Computed values

Within SevenNet-0 (machine-learned potential), orthorhombic V-Pd-Zn-Cd compound V3Pd6Zn2Cd (space group Cmmm, No. 65) is found to have a mean atomic volume of 15.2 Å³/atom.

Within r2SCAN, rhombohedral TeO3 (space group R-3c, No. 167) ((11-20)-plane biaxial strain: -3%) is found to have a mean atomic volume of 11.0 Å³/atom. In experiments on unstrained TeO3 (R-3c), the volume is 11.35 Å³/atom (diffraction).